DFT results

PBE+D3(BJ) gives Ti3VS5Se3 (space group P3m1) a calculated energy band gap of 0.0 eV.
DFT-r2SCAN gives Zn3InGaO6 (space group R3m) a calculated energy band gap of 0.9 eV. In experiments on Zn3InGaO6 (amorphous), the optical gap is 2.95 eV (298 K, nominal target composition, film Zn content differs, Tauc plot).
vdW-DF2 gives 2H-WTe2 (biaxially strained by -4.5% in the (0001) plane, cell otherwise fixed) a calculated energy band gap of 0.7 eV. Experiment gives WTe2 (Pmn21) a band gap of 0.07 eV (nanostructure, 1 layer, micro-focus laser ARPES at 30-40 K).
PW91 gives Pt2Ge (space group Pnma) a calculated energy band gap of 0.0 eV.
DFT (LDA) gives SrCaZr2O6 (space group Imm2) a calculated energy band gap of 3.7 eV.
DFT (LDA) gives Cd4S2SeTe (space group Cm) (biaxially strained by -3% in the (001) plane, cell otherwise fixed) a calculated energy band gap of 0.3 eV.
HSE06@PBE gives CdZn3O4 (space group Amm2) a calculated energy band gap of 1.7 eV. Experiment gives CdZn3O4 (alloy, P63mc) a band gap of 2.46 eV (film, near-band-edge luminescence).
HSE06@PBE predicts that y-Y2Si2O7 (uniaxial ε_[100] = +2%, ε_⊥ = 0) has a calculated energy band gap of 7.0 eV.
DFT-PBE predicts that lithium-intercalated graphite (LiC6) ((0001) biaxial strain, ε = +3%) has a calculated energy band gap of 0.0 eV. As measured, unstrained LiC6 (P6/mmm) has a band gap of 0 eV (a metal, no gap).
DFT (LDA) predicts that Sn5Pb7Si4 (space group P3m1) has a calculated energy band gap of 0.0 eV.
GW (G0W0 from PBE) gives SrLaGaO4 (space group I4mm) (uniaxial [110] strain of +2%) a calculated energy band gap of 5.3 eV.
GW (G0W0 from PBE) predicts that Tl3AsSe3 (space group R3m) has a calculated energy band gap of 1.2 eV. In the lab, Tl3AsSe3 (R3m) shows a band gap of 1.3 eV.
r²SCAN+rVV10 gives PdO8ICl (space group R3) (in the unit cell of NiO8ICl) a calculated energy band gap of 0.0 eV.
DFT-PBEsol predicts that Ba2ScTaO6 (space group P4/mmm) (uniaxial [100] strain of +1%) has a calculated energy band gap of 1.1 eV. When unstrained Ba2ScTaO6 (Fm-3m) is measured, the band gap is 4.66 eV (powder, diffuse reflectance).
HSE06@PBE gives H3AlSe3 (space group P212121) a calculated energy band gap of 2.4 eV.
PW91 predicts that NbZr2TiO8 (space group P-4m2) has a calculated energy band gap of 0.0 eV.
DFT-HSE06 gives Li2SnMoO6 (space group R-3) (-1.5% biaxial strain in the (0001) plane) a calculated energy band gap of 3.8 eV.
HSE06@PBE gives In2GaAlN4 (space group P3m1) ((0001) biaxial strain, ε = +0.5%) a calculated energy band gap of 1.5 eV.
DFT-PBEsol gives Hf2ZrSe4Te2 (space group C2/m) ((100) biaxial strain, ε = +2.4%) a calculated energy band gap of 0.0 eV.
DFT-r2SCAN predicts that Na2TaNbO6 (space group R3) ((0001) biaxial strain, ε = +2%) has a calculated energy band gap of 2.9 eV.
WC predicts that FeVO4 (space group Cmcm) has a calculated energy band gap of 0.0 eV. Experiment gives FeVO4 (phase I, P-1) a band gap of 2.1 eV.
DFT (LDA) predicts that HfSi3C2Ge2 (space group P3m1) (at 4 GPa) has a calculated energy band gap of 0.0 eV.
HSE03 gives Zn5S2Se2Te (space group I-4m2) a calculated energy band gap of 2.0 eV.
optB88-vdW predicts that PbSiCSn (space group P3m1) has a calculated energy band gap of 0.0 eV.
DFT-r2SCAN gives AgAl (space group P4/mmm) (in the unit cell of AgIn) a calculated energy band gap of 0.0 eV.
GW (G0W0 from LDA) gives rock-salt NaI ((001) biaxial strain, ε = +2.4%) a calculated energy band gap of 5.6 eV. When unstrained NaI (Fm-3m) is measured, the band gap is 5.9 eV (at an uncertain temperature).
HSE06@PBE gives Cs2Na2OBr2 (space group I4/mmm) (in the unit cell of Rb2Na2OBr2) a calculated energy band gap of 2.2 eV.
DFT-PBE gives Cr2HF (space group P-4m2) (at a pressure of 1.5 GPa) (remark: not the ground state) a calculated energy band gap of 0.0 eV.
HSE06@PBE predicts that Ge3Si3N8 (space group P-6) (+3% biaxial strain in the (0001) plane, other dimensions held) has a calculated energy band gap of 3.9 eV.
DFT-PBEsol predicts that PVO4 (space group Cmmm) (remark: not the ground state) has a calculated energy band gap of 0.0 eV.
DFT-HSE06 predicts that AgAuS (space group Cmcm) has a calculated energy band gap of 0.8 eV.
GLLB-SC predicts that PbCdS2 (space group P3m1) (at a pressure of 1.5 GPa) has a calculated energy band gap of 2.4 eV.